DFT results

According to evGW0@PBEsol, monoclinic Ba₂BiTaO₆ has a calculated smallest direct gap of 3.677 eV and a 50th-percentile optical transition energy of 8.082 eV. Experimentally, Ba2BiTaO6 (R-3) has a band gap of 3.2 eV (film, 40 nm, optical absorption). According to HSE06, monoclinic ordered Cs₂Zn₀.₅Cd₀.₅SbH (No. 6) (uniaxial strain ∥ [001]: -0.5%) has a calculated smallest direct gap of 1.927 eV. According to r2SCAN, tetragonal Sr₂Ca₂Sb₂Se (No. 139) has a calculated smallest direct gap of 1.450 eV. According to B1WC, triclinic C₇H₆FN₃O₄S₂ (No. 1) (biaxially strained by +2.4% in the (001) plane) has a calculated smallest direct gap of 4.753 eV. According to HISS, C10H4Br2N4S4 (P21/c) has a calculated smallest direct gap of 1.907 eV and a directional harmonic mean hole mass ⟨1/m_h*⟩⁻¹ of 1.105 m₀. According to PBEsol, orthorhombic Rb₂CdSi (No. 63) has a calculated smallest direct gap of 0.272 eV. According to B3PW91, tetragonal RuIn₃ (No. 136) has a calculated smallest direct gap of 1.530 eV. According to HSE06, UCd2O5 (C2/c) has a calculated smallest direct gap of 3.926 eV and a directional harmonic mean hole mass ⟨1/m_h*⟩⁻¹ of 2.310 m₀. At the DD-PBE0 level, orthorhombic ordered Cs₀.₅Rb₁.₅PBr₅ (No. 25) (same cell size and shape as CsRb₃P₂Cl₁₀) shows a calculated smallest direct gap of 3.971 eV. According to PBEsol0, C7H3F2As (P21/m) has a calculated smallest direct gap of 4.031 eV. At the HSE06 level, In3Ga2PAs4 (Cm) shows a calculated smallest direct gap of 0.834 eV. At the HSE06+D3(BJ) level, triclinic C₁₄H₄S₁₂ (No. 2) (biaxially strained by +2.4% in the (010) plane) shows a calculated smallest direct gap of 2.090 eV and a directional harmonic mean hole mass ⟨1/m_h*⟩⁻¹ of 1.774 m₀. According to r2SCAN, brookite TiO2 (Pbca) (+3.6% shear strain between [001] and [100]) has a calculated smallest direct gap of 2.683 eV. As measured, unstrained TiO2 (brookite, Pbca) has a band gap of 3.2 eV (approximate). According to HSE06, rhombohedral ScIn₃S₆ (No. 148) (biaxially strained by -1% in the (101̄0) plane) has a calculated smallest direct gap of 2.301 eV. At the HSE06 level, Ti2Au2AlIn (P-4m2) shows a calculated smallest direct gap of 0.892 eV, a VRH shear modulus G of 56.00 GPa, a Young's modulus (Voigt–Reuss–Hill average) of 146.4 GPa, a stiffness matrix element C11 of 211.8 GPa, a stiffness matrix element C12 of 68.65 GPa and a stiffness matrix element C13 of 100.3 GPa. At the PBEsol level, rhombohedral Ba₄HgPb₂ (No. 166) (remark: doubtful: the gap is so narrow that the bands may be crossed or inverted) shows a calculated smallest direct gap of 0.364 eV.